DFT results

| compound | space group | theory | bulk elastic modulus [GPa] | experimental value |
|---|---|---|---|---|
| Mn7Ga3Al2 | P4/mmm, No. 123 | r2SCAN | 60 | - |
| Li2BeF4 | R-3, No. 148 | r2SCAN+rVV10 | 56 | - |
| Ca2Cu5CoO8 | P-4m2 | r2SCAN+U | 164 | - |
| MnFeGe | P-3m1, No. 164 | r2SCAN | 97 | - |
| Ta6Co6Si | R-3m, No. 166 | r2SCAN | 212 | - |
| MnOs2O6 | C2/m, No. 12 | r2SCAN | 149 | - |
| GdLuY2RuBr5 | P42/nnm, No. 134 | r2SCAN | 24 | - |
| Ti4Mn4N | R-3m, No. 166 | PBEsol | 209 | - |
| CuRhS2 | P3m1, No. 156 | r2SCAN | 121 | - |
| Hg2ZnSe2I2 | C2 | r2SCAN | 19 | - |
| Ni3Ga2As | Pmn21, No. 31 | r2SCAN | 143 | - |
| Cu3Cr2F17 | C2/m, No. 12 | r2SCAN+U+rVV10 | 43 | - |
| LiCu2NbS4 | I-4, No. 82 | r2SCAN | 28 | - |
| VCoB8 | P21/c, No. 14 | r2SCAN | 258 | - |
| MgScAlO4 | R3m, No. 160 | r2SCAN | 180 | MgScAlO4 (rhombohedral YbFe2O4-type layered, R-3m): bulk modulus = 143 GPa (300 K, high-pressure synchrotron powder XRD) |
| Al2VO4 | I-42d | r2SCAN+U | 214 | - |